Computed values

ZrCu2Ga [Fm-3m, No. 225], [111] axis strained uniaxially by -1.5% | r2SCAN | wavenumber of the lowest-lying optical phonon at the Brillouin zone centre (negative if imaginary): 136.9 cm-1
Si2CN4 [Aea2, No. 41], [100] axis strained uniaxially by -2.4% | r2SCAN | elastic strain energy: 3.443 meV atom⁻¹ | uniaxial stress (tension positive): -3.463 GPa
Zn5SSe3Te [R3m, No. 160] | mTASK | calculated minimum direct band gap: 1.895 eV
CsGaSe2 [C2/c, No. 15] | PBEsol | volume per atom: 33.3 Å3/atom
BiFeB2O6 [R-3, No. 148] | HSE06 (remark: not the ground state) | largest local magnetic moment (spin contribution): 4.236 μ_B
InSiS3 [P-31m, No. 162], biaxially strained by -1% in the (0001) plane | rVV10 | wavenumber of the lowest-lying optical phonon at the Brillouin zone centre (negative if imaginary): 44.35 cm-1
CdZn4O5 [R3m, No. 160], biaxially strained by +3% in the (0001) plane | HSE06 | volume per atom: 13.2 Å3/atom
AgTlS [Pnma, No. 62] | r2SCAN | volume per atom: 24.3 Å3/atom
Al4NP2As [Pm, No. 6] | LDA | E_f: -0.70 eV/atom
Ir4Pd2In5Ga [I4/mmm] | PBEsol | E_f: -0.25 eV/atom
AuIrO2 [P63/mmc], on the lattice of AuAlO2 | MACE-MPA-0 (machine-learned potential) (remark: without LO-TO splitting) | highest Γ-point phonon frequency: 649 cm-1
NiAl3 [C2/m, No. 12], uniaxially strained by +2% along [100], zero transverse strain | HSE06 (remark: doubtful: it relaxed to a cell whose proportions differ from the given one's by over 8%) | density of states N(E) averaged over approximately EF ± 0.2 eV: 0.321 states/eV per atom | average Fermi velocity: 8.559 10⁵ m/s | elastic strain energy: 4.484 meV atom⁻¹ | uniaxial stress (tension positive): 4.634 GPa
LiGaS2 [I-42d, No. 122] | B1WC | calculated band-gap energy: 4.10 eV; vs lab value: LiGaS2 (Pna21): band gap = 3.93 eV (300 K, optical absorption)
HgIn2Se2 [R-3m] | PBEsol (remark: doubtful: it relaxed to a cell whose proportions differ from the given one's by over 8%) | elastic stiffness constant C13: 9.83 GPa | elastic stiffness constant C33: 17.46 GPa | elastic stiffness constant C44: 5.64 GPa | Voigt-Reuss-Hill Poisson ratio ν_VRH: 0.283 | vL (polycrystal): 2.179 km s⁻¹ | transverse sound velocity vt of the polycrystalline aggregate: 1.199 km s⁻¹
B2 TiCo [Pm-3m, No. 221], biaxially strained by +1% in the (110) plane | r2SCAN+SOC | net magnetic moment μ: 0.43 μB/atom
CaAlSb [I4/mmm, No. 139] | MS-PBEl | calculated band-gap energy: 0.00 eV